[GGA-PBEsol] cubic MgAg₂Cd (Fm3̄m, #225): volume per atom = 17.9 Å³/atom [experiment: volume = 18.29 Å³/atom (diffraction)]
[GGA-PBE] Na2BaMgP2O8 (P-3), -1.5% biaxial strain in the (0001) plane: volume per atom = 12.3 Å³/atom [experiment: unstrained Na2BaMgP2O8 (P-3): volume = 12.17 Å³/atom (diffraction)]
[SCAN] cubic lead titanate (Pm3̄m, #221), initial space group: Pm-3m: volume per atom = 12.2 Å³/atom [experiment: PbTiO3 (P4mm): volume = 12.63 Å³/atom (diffraction)]
[vdW-DF-C09] tetragonal KRbH₂ (P4/mmm, #123): volume per atom = 20.3 Å³/atom